Computed values

When the (100) face of ZrTiSi2 (Pmn2_1) (d_slab = 5.5 Å) is calculated with r2SCAN meta-GGA (remark: doubtful: it includes the strain energy of another functional's geometry), the surface energy is 1.89 J/m².
We ran DFT (PBEsol) on B2 ScAg (Pm-3m) and found that its formation energy is -0.31 eV atom⁻¹. As measured, it has a formation enthalpy of -52.5 kJ/mol.
We ran r2SCAN+rVV10 on Hf2ZrW2N5 (Imm2) (remark: doubtful: it includes the strain energy of another functional's geometry) and found that its formation energy is -1.27 eV atom⁻¹.
When a thin film exposing the (100) face of HfO2 (hafnium oxide) (approximately 7 Å thick, with Se on the outermost O sites) is calculated with BLYP (remark: doubtful), the work function is 3.59 eV.